DFT results

Task: estimate the BLYP result for Fe2 Ge1 [P6₃/mmc] (remark: doubtful: it includes the strain energy of another functional's geometry).
Answer: formation enthalpy 0.17 eV atom⁻¹

Q: What does PET-MAD-S 1.6 (machine-learned potential) give for Ge1 Pt4 Si3 [Pm] (under uniaxial strain of +0.5% in the [010] direction)?
A: The volume per atom is 15.5 Å3/atom.

Task: estimate the DFT-LDA result for Ba2InSbSe5 [Cmc21] (-1.5% biaxial strain in the (001) plane).
Answer: a-axis lattice constant 4.194 Å, length of lattice vector b 18.47 Å, lattice parameter c 13.11 Å, ρ_calc 5.928 g/cm³, mean nearest-neighbor separation 2.753 Å and shortest Ba–neighbor distance in the first coordination shell 3.185 Å
In experiments on Ba2InSbSe5 (Cmc21), a = 4.305, b = 18.968, c = 13.034 Å (153 K, X-ray diffraction, on the paper's own axes). In experiments on unstrained Ba2InSbSe5 (orthorhombic), the density is 5.65 g/cm³ (153 K, calculated from X-ray cell).

Q: What does DFT (PBEsol) give for P1 Sb1 Zn3 [Pmm2]?
A: The a-axis lattice constant is 3.951 Å, the length of lattice vector b is 4.169 Å, the lattice parameter c is 6.244 Å, the ρ_calc is 5.633 g/cm³, the mean nearest-neighbor separation is 2.491 Å and the shortest Sb–neighbor distance in the first coordination shell is 2.650 Å.

Q: What does DFT (PBEsol) give for cobalt (Co) [Fm-3m]?
A: The electronic DOS in a window of about ±0.2 eV centered on the Fermi energy is 1.143 states/eV per atom, the mean carrier speed at the Fermi energy is 3.786 10⁵ m/s, the electron spin polarization in an energy window around EF is -73.19 % and the largest local magnetic moment (spin contribution) is 1.692 Bohr magnetons.
Experimentally, Co (cubic close-packed (fcc), nanocrystalline, Fm-3m) has an ordered moment of 1.8 μB (film, 21.6 nm, for Co, 300 K, SQUID magnetometry).

Q: What does r2SCAN meta-GGA give for beta-tridymite SiO2 [P63/mmc] (+1.2% uniaxial strain along [11-20])?
A: The calculated band gap is 6.03 eV.
In the lab, unstrained SiO2 (quartz, P3121) shows a band gap of 9.0 eV (approximate).

Q: What does DFT (PBE) give for a two-dimensional crystal of P1 Te2 Ti1 Zr1 (uniaxially strained in-plane by +1.2%, normal to a shortest lattice vector)?
A: The electron work function is 5.01 eV.

Q: What does DFT (PBE) give for Co1 Cr1 Fe1 Si1 [F-43m] (at a pressure of 5 GPa)?
A: The volume per atom is 11.1 Å3/atom.

Task: estimate the DFT (PBEsol) result for O6 Pb1 Ru2 Sr1 [Amm2] (+1.6% biaxial strain parallel to (001)).
Answer: volume per atom 12.2 Å3/atom

Q: What does GW (G0W0@PBE) give for sodium niobate (NaNbO₃) [R3m] (biaxially strained by +1.5% in the (0001) plane, cell otherwise fixed)?
A: The calculated Eg^dir is 5.077 eV.
Experimentally, unstrained NaNbO3 (Pbcm) has a smallest direct gap of 4.45 eV (295 K, spectroscopic ellipsometry).

Q: What does PBE+D3(BJ) give for GeSi3O8 [C2/m]?
A: The calculated band gap is 3.91 eV.

Q: What does DFT (PBEsol) give for ZB indium arsenide (+1.5% [111] uniaxial strain, lateral dimensions fixed)?
A: The E_strain is 1.910 meV atom⁻¹ and the tension-positive uniaxial stress is 1.480 GPa.

Q: What does MACE-MPA-0+D3(BJ) (machine-learned potential) give for MgH4ZnO4 [P2/m] (-2.4% biaxial strain in the (100) plane)?
A: The E_strain is 6.055 meV atom⁻¹ and the mean biaxial stress (tension positive) is -5.237 GPa.

Task: estimate the PET-OMat-S (machine-learned potential) result for Ce1 Y1 [R-3m].
Answer: isotropic shear modulus μ (Hill approximation) 22.42 GPa, polycrystalline Young's modulus (Hill) 54.80 GPa, elastic stiffness coefficient c11 67.70 GPa, elastic stiffness coefficient c12 10.91 GPa, elastic stiffness coefficient c13 16.80 GPa and elastic stiffness coefficient c33 71.94 GPa

Task: estimate the DFT (PBEsol) result for As1 Ga2 N1 [Cm] (-1% biaxial strain parallel to (001)).
Answer: electronic DOS in a window of about ±0.4 eV centered on the Fermi energy 0.095 states/eV per atom, E_strain 1.796 meV atom⁻¹ and mean biaxial stress (tension positive) -1.727 GPa

Task: estimate the HSE03 result for Ca1 O2 Se1 Ti1 [Pmm2].
Answer: calculated Eg^dir 2.491 eV

Task: estimate the DFT (PBEsol) result for Nb3 O8 W1 [P2/m] (-3% [010] uniaxial strain, lateral dimensions fixed) (remark: doubtful).
Answer: E_strain 13.93 meV atom⁻¹

Q: What does TASK give for Mn1 Rb1 Sb1 [P4/nmm]?
A: The calculated band gap is 1.83 eV.

Q: What does DFT (PBEsol) give for HfSiO4 [F-43m] (-2.4% uniaxial strain along [111]) (remark: without LO-TO splitting)?
A: The highest optical phonon frequency at Γ is 1082 cm⁻¹.
In experiments on unstrained HfSiO4 (I41/amd), the highest zone-centre phonon is 1022 cm⁻¹ (powder, Raman spectroscopy).

Task: estimate the CHGNet 0.3.0 (machine-learned potential) result for F3 Hg1 Rb1 [Pm-3m] (+2% biaxial strain parallel to (001)).
Answer: volume per atom 20.2 Å3/atom
In the lab, unstrained F3 Hg1 Rb1 (Pm-3m) shows a volume of 17.86 Å³/atom (diffraction).

Task: estimate the PBE+D3 result for Al2 Ga2 P1 Sb3 [Pm] (biaxially strained by +2.25% in the (001) plane, cell otherwise fixed).
Answer: E_strain 11.04 meV atom⁻¹ and mean biaxial stress (tension positive) 2.723 GPa

Task: estimate the GFN1-xTB (tight binding) result for Al1 Ga2 In2 N5 [Imm2] (+1% biaxial strain parallel to (001)).
Answer: E_strain 1.060 meV atom⁻¹ and mean biaxial stress (tension positive) 1.187 GPa

Q: What does DFT (PBE) give for Ca2 O6 Sc1 Ta1 [Pmm2] (remark: doubtful)?
A: The hole conductivity effective mass (directional harmonic mean) is 1.596 m₀.

Q: What does DFT-LDA give for a two-dimensional crystal of Se1 Te1 W1 (in-plane strain: +1%, biaxial)?
A: The calculated Eg^dir is 1.415 eV.